formula  symmetry  theory  volume [Å³ per atom]  experiment
SrTiO3  R3c  GGA-PBEsol  11.8  SrTiO3 (Pm-3m): volume = 11.91 Å³/atom (diffraction)
NaS  R3m  GGA-PBEsol  22.4  NaS (R-3m): volume = 26.23 Å³/atom (diffraction)